Calculations on CuMnO2 in C2/m with GGA-PBE yield a spin moment of Mn of 3.11 μB. In the lab, CuMnO2 (C2/m) shows an ordered moment of 3.03 μB (for Mn, 4 K, neutron powder diffraction).